Calculated properties

1. RhLaAsF [P4/nmm, No. 129]: PET-MAD-S 1.6 (machine-learned potential) K$_0$ 101 GPa
2. AlBN$_2$ [R3m, No. 160], P = 1.5 GPa: HSE06 calculated band gap 4.56 eV
3. CaSrSSe [R3m, No. 160]: r²SCAN formation enthalpy -2.40 eV per atom
4. Sn$_2$TiTe$_6$ [P-31m, No. 162]: HSE06+D3(BJ) wavenumber of the lowest-lying optical phonon at the Brillouin zone centre (negative if imaginary) 27.46 cm-1
5. CsCl-type InRh [Pm-3m, No. 221]: HSE03 atomic volume 16.4 A^3/atom [lab value: volume 16.32 Å³/atom (diffraction)]
6. AuAgNi$_8$ [P2/m, No. 10]: r²SCAN a 4.508 Å, cell parameter along the b axis 2.597 Å, unit cell dimension c 10.46 Å, ρ$_{calc}$ 10.61 g/cm3, average nearest-neighbor distance ⟨d$_{NN}$⟩ 2.461 Å, β (conventional cell) 98.30 deg
7. Y2ScPt6Pd3 [C2/m]: r²SCAN mean density of states in a window of roughly ±0.4 eV centred on E$_F$ 0.647 states/eV per atom
8. RhAgCs$_2$Cl$_6$ [P-3m1, No. 164], biaxially strained by +2% in the (10-10) plane: HSE06 calculated E$_g$ (direct) 2.705 eV
9. SnGe5N8 [F-43m], -1.6% biaxial strain in the (001) plane: HISS calculated band gap 3.91 eV
10. CdZnCuTi [Pmmm, No. 47], using the TiCuZnAl cell parameters: r²SCAN average nearest-neighbor distance ⟨d$_{NN}$⟩ 2.705 Å, mean bond length between the Cd site and its 12 nearest neighbours 2.720 Å
11. Cd$_2$OTe [Pnma, No. 62]: r²SCAN atomic volume 22.7 A^3/atom
12. TiPdRhGa [I-4m2]: PBEsol K$_0$ 200 GPa
13. wolframite-type NiMoO4 [P2/c], -1% biaxial strain in the (010) plane: PBEsol (remark: not the ground state) magnetization M 0.33 μ_B/atom
14. AlGaHgTe$_3$Se [P1, No. 1]: PET-OMAD-S+D3(BJ) (machine-learned potential) polycrystalline transverse sound velocity 1.724 km/s, Θ$_D$ (elastic) 187.4 K
15. Pb$_4$SSe$_2$Te [Cmmm, No. 65]: PBEsol a 8.672 Å, cell parameter along the b axis 12.27 Å, unit cell dimension c 4.340 Å, ρ$_{calc}$ 8.242 g/cm3, average nearest-neighbor distance ⟨d$_{NN}$⟩ 3.016 Å
16. PdBa$_3$O$_4$ [I4/mmm, No. 139]: PBEsol (remark: doubtful) directionally averaged hole effective mass (harmonic mean) 2.244 mₑ
17. HgTe (mercuric telluride) [F-43m, No. 216], biaxially strained by +1.2% in the (001) plane: WC atomic volume 35.1 A^3/atom [lab value: unstrained HgTe (F-43m): volume 34.01 Å³/atom (diffraction)]
18. Nb$_2$BaNaO$_6$ [P4/mmm, No. 123]: LDA calculated band gap 0.00 eV
19. SnAgBaNaTe$_4$ [I-4, No. 82]: r²SCAN directionally averaged hole effective mass (harmonic mean) 1.096 mₑ, highest phonon frequency at q = 0 for the cell used in the calculation 186.5 cm-1
20. SrScZn4 [Pmmm], on the lattice of CaScZn4: PBEsol+SOC mean density of states in a window of roughly ±0.2 eV centred on E$_F$ 0.566 states/eV per atom
21. HgCa$_3$F$_8$ [Pm-3m, No. 221]: TPSSh (remark: doubtful: it includes the strain energy of another functional's geometry) formation energy referenced to the Fm-3m phases of CaF$_2$ and HgF$_2$ -0.037 meV per atom
22. Co4Ni [Immm], +2.4% biaxial strain in the (100) plane: r²SCAN longest Ni bond length in the first coordination shell 2.535 Å, out-of-plane strain normal to (100) -1.382 %
23. Ag$_2$PdY$_3$ [P4/mmm, No. 123], P = 1 GPa: r²SCAN-L mean density of states in a window of roughly ±0.2 eV centred on E$_F$ 0.718 states/eV per atom
24. CdMgNa$_2$As$_2$ [P-4m2, No. 115]: mBJ calculated band gap 1.45 eV
25. K<sub>2</sub>RbPS<sub>4</sub> [I-42m]: HSE06 CBM effective mass 0.78 mₑ
26. SnPbNa$_2$Cl$_6$ [R3, No. 146]: PBEsol atomic volume 28.0 A^3/atom
27. TlBaO$_6$I [P312, No. 149]: PBEsol (remark: without LO-TO splitting) highest-frequency Γ mode without LO–TO splitting 666 cm-1
28. Mo2CuAl [P4/mmm]: PBEsol (remark: without LO-TO splitting) highest-frequency Γ mode without LO–TO splitting 348 cm-1
29. Mn$_2$PrSiGe [Cmcm, No. 63]: MS1 (remark: doubtful) magnetization M 1.22 μ_B/atom
30. Pd$_2$NiNb$_3$Ti$_6$ [Cmmm, No. 65], under +1.12% shear between [100] and [001]: r²SCAN+rVV10 mean density of states in a window of roughly ±0.4 eV centred on E$_F$ 0.978 states/eV per atom, elastic strain energy 0.401 meV per atom, shear stress 0.720 GPa
31. Rh$_3$Ca$_2$As [R-3m, No. 166]: HSE06 mean density of states in a window of roughly ±0.2 eV centred on E$_F$ 0.377 states/eV per atom, Voigt–Reuss–Hill shear modulus 51.77 GPa, Hill Young's modulus E$_H$ 136.7 GPa, C$_{11}$ 209.7 GPa, C$_{12}$ 68.64 GPa, C$_{13}$ 90.54 GPa
32. Pt$_5$Ag [P4/mmm, No. 123]: PBEsol calculated band gap 0.00 eV